Q: What does LDA give for Hf3Ge2 in P4/mbm?
A: The DOS near EF (about ±0.2 eV) is 0.736 states/eV per atom.

Q: What does r2SCAN-L give for δ-AuSn in P63/mmc?
A: The formation energy is -0.10 eV atom⁻¹.
When AuSn (P63/mmc) is measured, the formation enthalpy is -0.158 eV per atom (at 273 K, by metal solution calorimetry).

Q: What does PET-MAD-S 1.6 (machine-learned potential) give for CdSnZn2Te4 in I-4 (-0.75% biaxial strain in the (001) plane)?
A: The E(ε) − E(0) is 0.322 meV atom⁻¹ and the ⟨σ∥⟩ (tension positive) is -0.199 GPa.

Task: estimate the PET-OMat-S (machine-learned potential) result for SnSe in I4/m (+1.6% (001) biaxial strain, out-of-plane dimension fixed).
Answer: E(ε) − E(0) 0.865 meV atom⁻¹ and ⟨σ∥⟩ (tension positive) 0.237 GPa

Q: What does r2SCAN+D3(BJ) give for Ga7AlTe8 in P3m1 (with the lattice vectors of Ga7AlSe8)?
A: The mean nearest-neighbour distance is 2.458 Å and the average distance from the Te site to its 3 nearest neighbors is 2.558 Å.

Q: What does LDA give for CSi5 in C222 ((010)-plane biaxial strain: +3%)?
A: The theoretical VBM–CBM gap is 0.00 eV.

Task: estimate the r²SCAN result for La6IrO12 in R-3 (+3% biaxial strain in the (0001) plane).
Answer: largest on-site spin moment 1.664 μB, E(ε) − E(0) 18.01 meV atom⁻¹ and ⟨σ∥⟩ (tension positive) 5.872 GPa

Q: What does r²SCAN give for In2AlP2As in Cm (with the lattice vectors of In2GaP2As)?
A: The elastic-constant Debye temperature TD is 331.2 K.

Q: What does SOGGA11 give for Cd4SnSiO8 in P2/m?
A: The hole eff. mass (directional harmonic avg.) is 6.186 mₑ.

Q: What does HSE03 give for Hg2Be3S4Se in I-4m2?
A: The theoretical Eg^dir is 2.185 eV.

Task: estimate the r²SCAN result for Fe4Co3MnB4 in Amm2.
Answer: formation energy -0.25 eV atom⁻¹

Task: estimate the PBEsol result for Ag2CuAl6 in Immm.
Answer: V/N 17.4 Å^3/atom

Task: estimate the rVV10 result for Mo2V2S3Te5 in P3m1.
Answer: formation energy -0.45 eV atom⁻¹

Task: estimate the PET-OMAD-S (machine-learned potential) result for InGa3N3Sb in P3m1.
Answer: lowest zone-centre optic mode frequency (negative when imaginary) 30.25 cm^-1

Task: estimate the r²SCAN result for Ag2MnCl4 in I-4.
Answer: net spin moment 0.71 Bohr magnetons per atom

Q: What does PBEsol give for A15 Nb3Au (+3% (111) biaxial strain, out-of-plane dimension fixed)?
A: The DOS near EF (about ±0.2 eV) is 1.508 states/eV per atom, the E(ε) − E(0) is 36.90 meV atom⁻¹ and the ⟨σ∥⟩ (tension positive) is 11.19 GPa.

Q: What does MACE-MPA-0 (machine-learned potential) give for CaFeIrGe2 in I-4m2?
A: The V/N is 17.5 Å^3/atom.

Q: What does TM give for Hf2GaN in R3m (with the lattice vectors of Hf2AlN)?
A: The DOS near EF (about ±0.2 eV) is 0.355 states/eV per atom and the average band velocity magnitude at EF is 4.929 10⁵ m/s.

Q: What does MACE-MPA-0 (machine-learned potential) give for MoWO5 in C2/c?
A: The lowest zone-centre optic mode frequency (negative when imaginary) is -134.2 cm^-1.

Q: What does SevenNet-l3i5 (machine-learned potential) give for MoCr5 in Cmmm?
A: The formation energy is 0.02 eV atom⁻¹.

Task: estimate the r²SCAN result for Lu2NBi in P4/nmm (4 GPa).
Answer: lattice constant a 4.380 Å, unit-cell parameter c 8.683 Å, mass density 11.42 g/cm3, mean nearest-neighbour distance 2.417 Å, minimum first-shell coordination distance d_min of N 2.144 Å and longest N–X distance (X = first-shell neighbor) 2.283 Å

Task: estimate the r²SCAN result for BaAg2SnSe4 in P-42c (remark: doubtful: the cell's symmetry or starting geometry may have kept it from a lower structure).
Answer: formation energy -0.72 eV atom⁻¹

Task: estimate the r²SCAN result for VWB4 in Pmmm (uniaxially strained by -2% along [100]).
Answer: lattice constant a 2.968 Å, b lattice parameter 3.146 Å, unit-cell parameter c 5.263 Å, mass density 9.394 g/cm3, mean nearest-neighbour distance 1.921 Å and minimum first-shell coordination distance d_min of W 2.344 Å

Q: What does MACE-MPA-0 (machine-learned potential) give for La2As in I4/mmm?
A: The lowest zone-centre optic mode frequency (negative when imaginary) is 24.92 cm^-1.

Q: What does r²SCAN give for SrNiSeO6 in P312?
A: The second-order elastic constant C13 is 65.28 GPa, the second-order elastic constant C33 is 157.1 GPa, the second-order elastic constant C44 is 49.24 GPa, the Voigt-Reuss-Hill Poisson ratio ν_VRH is 0.287, the vL (polycrystal) is 6.479 km s⁻¹ and the isotropic aggregate VS is 3.542 km s⁻¹.

Task: estimate the SG4 result for ilmenite-type ZnSiO3 in R-3.
Answer: theoretical VBM–CBM gap 3.84 eV

Q: What does LDA give for Mg5Hg2Se7 in R3m (on the lattice of Cd5Hg2Se7)?
A: The theoretical VBM–CBM gap is 0.31 eV.

Q: What does PET-OMAD-S (machine-learned potential) give for LaWO4 in Cmmm (remark: doubtful: it relaxed to a cell whose proportions differ from the given one's by over 8%; without LO-TO splitting)?
A: The ω_max(Γ) is 807 cm^-1.

Q: What does HSE06 give for KFeO6Cl in P312 (5 GPa)?
A: The largest on-site spin moment is 1.890 μB.

Q: What does rev-vdW-DF2 give for Pb2CdSeO6 in Fm-3m (remark: doubtful: the gap is so narrow that the bands may be inverted)?
A: The hole eff. mass (directional harmonic avg.) is 1.721 mₑ.

Task: estimate the PBEsol result for Sn2Ge5Te7 in R-3m (-1% uniaxial strain along [0001]).
Answer: V/N 27.1 Å^3/atom

Task: estimate the PBEsol result for Fe6CoMn2Ni3 in P4mm (with the lattice vectors of Fe6CoPt2Ni3) (remark: doubtful).
Answer: DOS near EF (about ±0.4 eV) 1.175 states/eV per atom, spin polarisation in the vicinity of the Fermi level -29.15 % and largest on-site spin moment 2.738 μB